First-principles data

| Formula | Symmetry | Case | Theory | Remark | Result | experiment |
|---|---|---|---|---|---|---|
| LuAsO3 | R3m | - | HSE06+BSE | doubtful | lowest direct exciton binding energy 0.880 eV; lowest bright exciton energy 4.937 eV; refractive index n at 589 nm with electron-hole interaction 1.985 | - |
| Ti2IrGa3 | R-3m | - | PET-OMat-S (machine-learned potential) | - | G_H 79.55 GPa; Young's modulus E in the Hill approximation 202.3 GPa; elastic stiffness coefficient c11 228.7 GPa; elastic stiffness coefficient c12 92.25 GPa; elastic stiffness coefficient c13 102.0 GPa; elastic stiffness coefficient c33 289.2 GPa | - |
| AuRhO2 | R-3m | - | PBEsol | doubtful: two programs disagree under PBEsol | formation energy from the elements -0.57 eV atom⁻¹ | - |
| NaLiInGaS4 | P1 | - | r²SCAN | - | average electron effective mass 0.37 m_e | - |
| Ni3AuSn2 | P6/mmm | P6/mmm ordering, 33% unlike pairs | MACE-MPA-0 (machine-learned potential) | - | formation energy from the elements -0.14 eV atom⁻¹ | - |
| SrCu2O2 | I41/amd | - | HSE06 | - | theoretical bandgap 3.26 eV | band gap = 3.2 eV (p-type) |
| monoclinic tetrathiafulvalene (C6H4S4) | - | biaxial ε_∥ = +1%, (001) plane | r2SCANh | - | theoretical minimum direct band gap 2.136 eV | - |
| Ag2AsF8 | C2/m | constrained to the Ag2SbF8 lattice | r2SCAN+D3(BJ) | - | near-Fermi-level density of states (DOS, window half-width ≈ 0.4 eV) 0.261 states/eV per atom | - |
| TiPdAu6 | C2/m | - | EAM (force field) | - | average volume per atom 16.9 Å^3/atom | - |
| CaWO4 | I41/a | - | r²SCAN | - | average volume per atom 13.1 Å^3/atom | volume = 13.03 Å³/atom (diffraction) |
| Y2Se3 | P-3m1 | +0.75% [1-100]/[0001] shear strain | QSGW | - | onset of the high-absorption region (α ≥ 10/μm) 3.005 eV; 589 nm reflectivity 25.88 %; refractive index at 589 nm 3.071; imaginary refractive index (589 nm) 0.000; refractive index at 193 nm 2.230; imaginary refractive index (193 nm) 2.125 | - |
| MgSnP2O8 | C2/m | +0.5% biaxial strain in the (010) plane | r²SCAN | - | maximum first-shell bond length around magnesium 2.210 angstrom; out-of-plane strain normal to (010) -0.225 % | - |
| CrTe2 | Pnnm | -1% biaxial strain in the (001) plane | MACE-MPA-0 (machine-learned potential) | not the ground state | average volume per atom 25.5 Å^3/atom | - |
| Sb2Ga2S5Se | C2 | - | SCAN | - | average electron effective mass 0.55 m_e | - |
| NiTa2O6 | Cmmm | - | PBE0 | not the ground state | maximum spin magnetic moment on a single atom 1.733 Bohr magnetons; median optical transition energy E_med 9.706 eV | NiTa2O6 (tri-rutile, P42/mnm): ordered moment = 1.93 μB (for Ni, 2 K, neutron powder diffraction) |
| Ag3PSe4 | Pmn21 | biaxial ε_∥ = +1.6%, (100) plane | PBEsol0 | - | theoretical minimum direct band gap 2.056 eV | - |
| KLaO2 | P63/mmc | under an applied pressure of 10 GPa | PBEsol | - | theoretical minimum direct band gap 3.592 eV | - |
| Rb3CrS4 | I-43m | - | r²SCAN | - | near-Fermi-level density of states (DOS, window half-width ≈ 0.2 eV) 0.541 states/eV per atom; spin polarization P close to the Fermi level 100 %; maximum spin magnetic moment on a single atom 1.177 Bohr magnetons | - |
| FeAsP | P2/m | - | PBEsol | - | lowest zone-center optical phonon frequency (negative if imaginary) 152.2 cm⁻¹ | - |
| MgAgAlSe3 | Cm | uniaxial strain ε = -3% along [010] | GW (G0W0 from HSE06) | - | theoretical minimum direct band gap 2.462 eV | - |
| InGaSe2 | P4/mmm | - | revTPSS | doubtful: it includes the strain energy of another functional's geometry | formation energy from the elements -0.39 eV atom⁻¹ | - |
| NpPd2Si2 | I4/mmm | - | PBEsol | not the ground state | a-axis length 4.014 angstrom; cell length c 10.25 angstrom; ρ 10.18 g/cm³; mean nearest-neighbour distance 2.516 angstrom; shortest center-to-vertex distance in the Si coordination polyhedron 2.305 angstrom; maximum first-shell bond length around silicon 2.452 angstrom | - |
| Hf2Ni2GaBi | P-4m2 | - | SCAN | - | theoretical bandgap 0.36 eV | - |
| SrCa4MgO6 | C2/m | - | HSE06 | - | onset of the high-absorption region (α ≥ 10/μm) 5.892 eV; 589 nm reflectivity 8.249 %; refractive index at 589 nm 1.806; imaginary refractive index (589 nm) 0.000; refractive index at 193 nm 2.231; imaginary refractive index (193 nm) 0.311 | - |